| Compound | Symmetry | Theory | V/N [A^3/atom] | observed |
|---|---|---|---|---|
| Li3In2 | R-3m | DFT-r2SCAN | 19 | volume 19.18 Å³/atom (diffraction) |